First-principles data

Within GGA-PBE, Hf3PtS8 (hafnium platinum sulfide) (R-3m, rhombohedral) is found to have a volume per atom of 22.3 Å3/atom.

Within SevenNet-l3i5+D3(BJ) (machine-learned potential), CrI2 (P21) is found to have a volume per atom of 31.2 Å3/atom. In experiments on CrI2 (Cmc21), the volume is 33.43 Å³/atom (diffraction).

Within GGA-PBE, rhombohedral BiFeO3 (R3c) is found to have a volume per atom of 12.8 Å3/atom. Experiment gives it a volume of 12.47 Å³/atom (295 K, diffraction).

rock-salt HfN (Fm-3m) was studied in GGA-PBE, where its volume per atom equals 11.7 Å3/atom. Experimentally, it has a volume of 11.53 Å³/atom (diffraction).

Within GGA-PBEsol, strontium aluminum tantalate (P4/mmm, tetragonal) (at a pressure of 8 GPa) is found to have a volume per atom of 11.5 Å3/atom.

Within SevenNet-l3i5 (machine-learned potential), Ca2InGe (calcium indium germanide) (Fmmm, orthorhombic) is found to have a volume per atom of 26.2 Å3/atom.

Within PET-OMat-S (machine-learned potential), K2NiF4-type strontium orthostannate (I4/mmm, tetragonal) is found to have a volume per atom of 15.4 Å3/atom.

chalcopyrite ZGP (I-42d, tetragonal) was studied in WC, where its volume per atom equals 19.8 Å3/atom. Experiment gives it a volume of 20.05 Å³/atom (diffraction).